## orthorhombic Sc3Zr3In2 in Pmmm, orthorhombic
r²SCAN results
mean atomic volume: 22.7 Å³/atom

## tetragonal Sc4RhIr3 in I4/mmm, tetragonal
r²SCAN results
mean atomic volume: 16.6 Å³/atom

## orthorhombic K2S3 (potassium trisulfide) in Cmc21, orthorhombic
r2SCAN+rVV10 results
mean atomic volume: 26.4 Å³/atom
measured: volume = 27.08 Å³/atom (diffraction)

## monoclinic Cs2NbSe2S in C2/m, monoclinic
r2SCAN+rVV10 results
mean atomic volume: 37.5 Å³/atom

## monoclinic CsCaVS4 in P21/m, monoclinic
r2SCAN+rVV10 results
mean atomic volume: 27.4 Å³/atom

## monoclinic Cs5GaBr6 in C2/m, monoclinic
r2SCAN+rVV10 results
mean atomic volume: 43.8 Å³/atom

## hexagonal ordered NbTe1.5Se0.5 in P-6m2, hexagonal
r2SCAN+rVV10 results
mean atomic volume: 26.4 Å³/atom

## CuHfSnS4 in Imma
r²SCAN results
mean atomic volume: 21.0 Å³/atom

## orthorhombic holmium cobaltite
r2SCAN+U results
mean atomic volume: 10.1 Å³/atom
measured: volume = 10.27 Å³/atom (diffraction)

## orthorhombic TaNbP in Pnma, orthorhombic
r²SCAN results
mean atomic volume: 15.8 Å³/atom

## tetragonal Cu2FeO4 in I41/amd, tetragonal
r2SCAN+U results
mean atomic volume: 11.0 Å³/atom

## Sr2Pd6CuSi in C2/m
r²SCAN results
mean atomic volume: 19.9 Å³/atom

## Zr4GeTe5 in C2/m
r2SCAN+rVV10 results
mean atomic volume: 27.4 Å³/atom

## TiNb3Mn4 in P4/mmm
r²SCAN results
mean atomic volume: 13.9 Å³/atom

## tetragonal ScCoIrB2 in I-4m2, tetragonal
r²SCAN results
mean atomic volume: 11.2 Å³/atom

## Li4NiMoO6 in C2
r2SCAN+U results
mean atomic volume: 8.9 Å³/atom

## monoclinic Zr3Co4As4 in Pm, monoclinic
r²SCAN results
mean atomic volume: 16.1 Å³/atom

## Ge2TaNbS4 in P-6m2
r²SCAN results
mean atomic volume: 19.6 Å³/atom

## cubic V2MnRu in Fm-3m, cubic
r²SCAN results
mean atomic volume: 13.4 Å³/atom

## CaBiO3 in C2/c
r²SCAN results
mean atomic volume: 14.6 Å³/atom

## Ba4In3Si in Pmm2
r²SCAN results
mean atomic volume: 39.4 Å³/atom

## monoclinic BaAg3Ga2 in C2/m, monoclinic
r²SCAN results
mean atomic volume: 22.7 Å³/atom

## tetragonal Rb2SnBr6 (rubidium hexabromostannate) in I4/m, tetragonal
r2SCAN+rVV10 results
mean atomic volume: 33.0 Å³/atom

## trigonal CsCaInBr6 in P312, trigonal
r2SCAN+rVV10 results
mean atomic volume: 39.7 Å³/atom